DFT results

B2 TiPd (space group Pm-3m)
functional: PBEsol
mean atomic volume: 15.4 A^3/atom
experiment: volume 16.08 Å³/atom (diffraction)

CoSe (space group P63/mmc), -3.6% uniaxial strain along [0001]
functional: LDA
remark: without LO-TO splitting
top zone-centre optical mode: 298 cm^-1

Sc2SeTe2 (space group R3m)
functional: PBE+D3(BJ)
compression modulus: 36 GPa

LiAlAs2O7 (space group C2)
functional: PBE0@PBE
calculated Eg: 5.77 eV

BaZrAu4Al4 (space group P4mm)
functional: optB88-vdW
remark: doubtful: it includes the strain energy of another functional's geometry
formation energy per atom: -0.59 eV per atom

Ge2Si (space group P3m1), under biaxial strain of +1.5% in the (0001) plane
functional: rev-vdW-DF2
total energy per atom referenced to zero strain: 5.173 meV per atom
avg. in-plane stress (+ = tension): 2.368 GPa

Ti2V2Si3Ge (space group Pm)
functional: PBE+SOC
N(E) within ~0.2 eV of EF: 0.717 states/eV per atom

Ce3ZrO8 (space group C2/c), +3.6% biaxial strain in the (010) plane, other dimensions held
functional: r²SCAN0
calculated Eg: 4.26 eV

RbMgBi (space group P4/nmm), using the KMgBi cell parameters
functional: r2SCAN
directionally averaged hole effective mass (harmonic mean): 0.433 m_0
Voigt–Reuss–Hill shear modulus: 13.08 GPa
aggregate Young's modulus Y (VRH): 34.10 GPa
second-order elastic constant C11: 58.18 GPa
second-order elastic constant C12: 11.42 GPa

zinc-blende indium(III) arsenide, uniaxial [111] strain of -1%
functional: PBE
remark: without LO-TO splitting
top zone-centre optical mode: 204 cm^-1
experiment: unstrained InAs (zinc blende, F-43m): highest zone-centre phonon 217.3 cm⁻¹ (300 K, Raman)

CdZnBr4, sheet
functional: PBE
lattice parameter along the a axis: 3.920 Å
unit-cell edge length b: 6.831 Å
nearest-neighbor distance averaged over all atoms: 2.687 Å
thickness t measured between outermost atomic centres: 3.091 Å

Si3Ge2Sn (space group P3m1), uniaxial [1-100] strain of +1.5%
functional: PBEsol
lattice parameter along the a axis: 4.070 Å
length of lattice vector c: 19.72 Å
theoretical density: 4.129 g cm⁻³
nearest-neighbor distance averaged over all atoms: 2.433 Å
shortest Ge nearest-neighbour distance: 2.396 Å
maximum first-shell Ge–neighbour separation r_max: 2.643 Å

BiNbI8 (space group C2/m)
functional: PET-OMat-S+D3(BJ) (machine-learned potential)
minimum optical phonon frequency ω_min at the Γ point (imaginary modes negative): 22.86 cm^-1

GeSi3O8 (space group C2/m), -1% biaxial strain in the (010) plane
functional: r2SCAN
directionally averaged hole effective mass (harmonic mean): 1.222 m_0
total energy per atom referenced to zero strain: 3.072 meV per atom
avg. in-plane stress (+ = tension): -5.573 GPa

NaNbN2 (space group R-3m), +3% biaxial strain in the (0001) plane
functional: PBEsol
electron band mass: 0.72 m_0

zirconium molybdate (ZrMo2O8), sheet, uniaxial strain of +3.2% in the sheet plane, transverse to the shortest primitive vector
functional: r2SCAN
ionization potential: 9.16 eV

Sr2CaF6 (space group Immm), at 10 GPa
functional: SevenNet-l3i5 (machine-learned potential)
mean atomic volume: 14.2 A^3/atom

Ni2Cu3Al3 (space group P4mm), at 10 GPa
functional: r2SCAN
N(E) within ~0.2 eV of EF: 0.355 states/eV per atom

2H-gold, (11-20) biaxial strain, ε∥ = +1%, ε⊥ = 0
functional: PBE
remark: doubtful
N(E) within ~0.2 eV of EF: 0.313 states/eV per atom

CoPd (space group P-6m2), uniaxial [11-20] strain of +2.4%
functional: PET-OMat-S (machine-learned potential)
total energy per atom referenced to zero strain: 4.206 meV per atom
tension-positive uniaxial stress: 3.922 GPa

GeSi2 (space group P3m1), -2% uniaxial strain along [0001]
functional: Tersoff (force field)
remark: without LO-TO splitting
top zone-centre optical mode: 523 cm^-1

MgCd2ZnO4 (space group Pm), uniaxial [001] strain of +2%
functional: PBEsol
mean atomic volume: 13.8 A^3/atom

hcp ruthenium metal, under biaxial strain of -0.5% in the (0001) plane
functional: optB88-vdW
remark: without LO-TO splitting
top zone-centre optical mode: 251 cm^-1

CdLiBi (space group P4/nmm), on the lattice of MgLiBi
functional: PBEsol
nearest-neighbor distance averaged over all atoms: 2.983 Å
mean distance between the cadmium site and the 9 closest atoms: 3.084 Å

PZT 50/50 (Pb2ZrTiO6) (space group R3m)
functional: PBE
lattice parameter along the a axis: 5.777 Å
length of lattice vector c: 14.39 Å
theoretical density: 7.778 g cm⁻³
nearest-neighbor distance averaged over all atoms: 2.067 Å

ZrW2Mo (space group P2/m), at 10 GPa
functional: MACE-MPA-0 (machine-learned potential)
mean atomic volume: 16.6 A^3/atom

Cs2CuBiCl6 (space group P4/mmm)
functional: MACE-MPA-0 (machine-learned potential)
Voigt–Reuss–Hill shear modulus: 9.53 GPa
aggregate Young's modulus Y (VRH): 24.41 GPa
second-order elastic constant C11: 56.71 GPa
second-order elastic constant C12: 13.02 GPa
second-order elastic constant C13: 14.65 GPa
second-order elastic constant C33: 13.57 GPa

copper(II) oxide (CuO), sheet, using the SnO cell parameters
functional: PBEsol
N(E) within ~0.4 eV of EF: 0.441 states/eV per atom

Au2NiAg (space group F-43m), at 10 GPa
functional: PBE
mean atomic volume: 15.3 A^3/atom

GaAl4As5 (space group R3m), under biaxial strain of -1% in the (11-20) plane
functional: PBEsol
total energy per atom referenced to zero strain: 2.211 meV per atom
avg. in-plane stress (+ = tension): -1.513 GPa

Fe5Co2Pt3 (space group P4/mmm)
functional: PBE
mean atomic volume: 13.0 A^3/atom

CsCl-type PtAl, under biaxial strain of +0.75% in the (001) plane
functional: PBE
minimum optical phonon frequency ω_min at the Γ point (imaginary modes negative): 205.6 cm^-1